First-principles data

compound & symmetry & system & method & remark & result & lab value \\
\hline
Ca$_2$FeMoBi$_4$ & P$\bar{4}$m2 & at 1.5 gigapascals & DFT-PBE & - & average DOS within approximately ±0.2 eV of the Fermi level 0.612 states/eV per atom; spin polarization near E$_F$ -16.63 %; maximum local spin moment 2.452 μB & - \\
V2ZrSnH2 & Pmm2 & - & DFT-PBEsol & - & average DOS within approximately ±0.2 eV of the Fermi level 0.537 states/eV per atom & - \\
B2 FeCo & Pm$\bar{3}$m & - & PW91 & - & average DOS within approximately ±0.2 eV of the Fermi level 0.744 states/eV per atom; Fermi-surface average of v$_F$ 3.811 10⁵ m/s; spin polarization near E$_F$ -58.63 %; maximum local spin moment 2.759 μB & ordered moment = 3 μB (B2, for Fe, ordered alloy, approximate value, polarised neutron diffraction) \\
HfZr$_2$N$_3$ & P$\bar{3}$m1 & - & DFT-PBE & - & average DOS within approximately ±0.2 eV of the Fermi level 0.317 states/eV per atom & - \\
HfNbCN & P3m1 & - & DFT-PBE & - & average DOS within approximately ±0.2 eV of the Fermi level 0.175 states/eV per atom; Fermi-surface average of v$_F$ 4.659 10⁵ m/s; direction-averaged Drude plasma frequency 3.179 eV; intraband plasma frequency ω$_p$ (E ∥ ab) 2.639 eV; intraband plasma frequency ω$_p$ (E ∥ c) 4.048 eV; mean ρ$_0$ × λ over crystal directions 27.98 10⁻¹⁶ Ω m² & - \\
Ag$_2$InSn & P3m1 & -1% (0001) biaxial strain & RPBE & doubtful & average DOS within approximately ±0.2 eV of the Fermi level 0.304 states/eV per atom & - \\
TiTaRe$_2$ & Pmmm & - & revPBE & - & average DOS within approximately ±0.2 eV of the Fermi level 0.488 states/eV per atom; Fermi-surface average of v$_F$ 6.147 10⁵ m/s & - \\
In & I4/mmm & at 3 GPa & DFT-PBE & - & average DOS within approximately ±0.2 eV of the Fermi level 0.447 states/eV per atom; Fermi-surface average of v$_F$ 15.10 10⁵ m/s; direction-averaged Drude plasma frequency 10.73 eV; intraband plasma frequency ω$_p$ (E ∥ ab) 10.90 eV; intraband plasma frequency ω$_p$ (E ∥ c) 10.36 eV; mean ρ$_0$ × λ over crystal directions 6.941 10⁻¹⁶ Ω m² & In (I4/mmm) at ambient pressure: plasma energy = 10.9 eV (unrestricted Drude plus two-Lorentz fit) \\
Zr$_4$TiN$_5$ & C2/m & under biaxial strain of +3% in the (001) plane, other dimensions fixed & DFT-PBE & - & average DOS within approximately ±0.2 eV of the Fermi level 0.416 states/eV per atom; mean biaxial stress (tension positive) 15.16 GPa & - \\
Mn$_2$IrCoGe$_2$ & P$\bar{6}$m2 & - & AM05 & - & average DOS within approximately ±0.2 eV of the Fermi level 0.721 states/eV per atom; spin polarization near E$_F$ -9.95 %; maximum local spin moment 2.775 μB & - \\
layered perovskite Sr2RuO4 & I4/mmm & - & DFT-PBE & - & average DOS within approximately ±0.2 eV of the Fermi level 0.506 states/eV per atom; spin polarization near E$_F$ 9.50 %; maximum local spin moment 0.146 μB & - \\
NiAl$_3$ & R$\bar{3}$m & +1.5% (0001) biaxial strain & DFT-PBEsol & - & average DOS within approximately ±0.2 eV of the Fermi level 0.321 states/eV per atom; mean biaxial stress (tension positive) 2.386 GPa & - \\
ZrRh$_3$ & Pm$\bar{3}$m & at the lattice parameters of VRh$_3$ & PW91 & - & average DOS within approximately ±0.2 eV of the Fermi level 0.760 states/eV per atom; Fermi-surface average of v$_F$ 4.971 10⁵ m/s & - \\
Ni$_4$GeSi$_3$ & Pm & under uniaxial strain of +1.6% in the [001] direction & DFT-PBE & - & average DOS within approximately ±0.2 eV of the Fermi level 0.319 states/eV per atom; ΔE vs. the undeformed cell 1.069 meV per atom; uniaxial tensile stress (negative in compression) 1.476 GPa & - \\
HgSnAsBi & R3m & - & DFT-PBE & - & average DOS within approximately ±0.2 eV of the Fermi level 0.439 states/eV per atom & - \\
BaSrCr$_2$O$_6$ & Fm$\bar{3}$m & +2% (001) biaxial strain & DFT-PBE & - & average DOS within approximately ±0.2 eV of the Fermi level 0.744 states/eV per atom & - \\
FeVO4 & Cmmm & at 15 GPa & DFT-PBEsol & - & average DOS within approximately ±0.2 eV of the Fermi level 0.654 states/eV per atom; spin polarization near E$_F$ -64.92 %; maximum local spin moment 1.335 μB & FeVO4 (P-1) at ambient pressure: ordered moment = 4.51 μB (for Fe, the largest of three sites, along the ellipse's major axis, at 2 K, by neutron diffraction) \\
Rb$_2$ZnPtCl$_6$ & P$\bar{3}$m1 & - & DFT-PBEsol & doubtful: a missing or small moment may come from starting with too little spin, or none & average DOS within approximately ±0.2 eV of the Fermi level 0.690 states/eV per atom & - \\
Sc$_2$B$_2$SbP$_3$ & Fmm2 & - & DFT-r2SCAN & - & average DOS within approximately ±0.2 eV of the Fermi level 0.542 states/eV per atom & - \\
Cu$_2$TlSe$_2$ & I4/mmm & at the lattice parameters of Ag$_2$TlSe$_2$ & DFT-r2SCAN & - & average DOS within approximately ±0.2 eV of the Fermi level 0.673 states/eV per atom & - \\
TiMoAl$_6$ & P4/mmm & - & DFT-PBEsol & - & average DOS within approximately ±0.2 eV of the Fermi level 0.364 states/eV per atom & - \\
TaMo$_3$N$_4$ & P2/m & under uniaxial strain of +1.5% in the [001] direction & DFT-r2SCAN & - & average DOS within approximately ±0.2 eV of the Fermi level 0.479 states/eV per atom; ΔE vs. the undeformed cell 4.861 meV per atom; uniaxial tensile stress (negative in compression) 10.13 GPa & - \\
Ta$_3$Mo$_5$ & Pmmm & -1.5% (010) biaxial strain & DFT-PBEsol & - & average DOS within approximately ±0.2 eV of the Fermi level 0.522 states/eV per atom; ΔE vs. the undeformed cell 9.191 meV per atom; mean biaxial stress (tension positive) -6.152 GPa & - \\
Ti$_3$V$_2$CN$_4$ & R3m & +3.6% [0001]/[1$\bar{1}$00] shear strain & DFT-PBE & - & average DOS within approximately ±0.2 eV of the Fermi level 0.483 states/eV per atom & - \\
Nb$_3$NiZn & I4mm & under uniaxial strain of -1.6% in the [100] direction & DFT-PBE & - & average DOS within approximately ±0.2 eV of the Fermi level 0.712 states/eV per atom; ΔE vs. the undeformed cell 1.656 meV per atom; uniaxial tensile stress (negative in compression) -1.919 GPa & - \\
TiFe & Pm$\bar{3}$m & +3.6% (001) biaxial strain & DFT-PBEsol & doubtful & average DOS within approximately ±0.2 eV of the Fermi level 0.353 states/eV per atom & - \\
tetra-auricupride (AuCu) & - & -1% (001) biaxial strain & DFT-PBE & - & average DOS within approximately ±0.2 eV of the Fermi level 0.316 states/eV per atom; Fermi-surface average of v$_F$ 10.88 10⁵ m/s & - \\
Ni$_3$Ga & Pm$\bar{3}$m & at the lattice parameters of Ni$_3$Si & DFT (LDA) & - & average DOS within approximately ±0.2 eV of the Fermi level 1.058 states/eV per atom; Fermi-surface average of v$_F$ 2.204 10⁵ m/s; spin polarization near E$_F$ -24.43 %; maximum local spin moment 0.201 μB & - \\
CaCdO$_2$ & P4/mmm & - & vdW-DF-cx & doubtful: the k-mesh, or the interpolation on it, may be too coarse & average DOS within approximately ±0.2 eV of the Fermi level 0.086 states/eV per atom & - \\
SiGe & Iba2 & +2.4% biaxial strain in the (001) plane & DFT-PBE & - & average DOS within approximately ±0.2 eV of the Fermi level 0.122 states/eV per atom & - \\
In$_4$AsSb$_3$ & P3m1 & at the lattice parameters of Ga$_4$AsSb$_3$ & rSCAN & - & average DOS within approximately ±0.2 eV of the Fermi level 0.016 states/eV per atom & - \\
YZn$_3$C$_2$ & P6/mmm & - & r2SCAN+rVV10 & - & average DOS within approximately ±0.2 eV of the Fermi level 0.388 states/eV per atom & - \\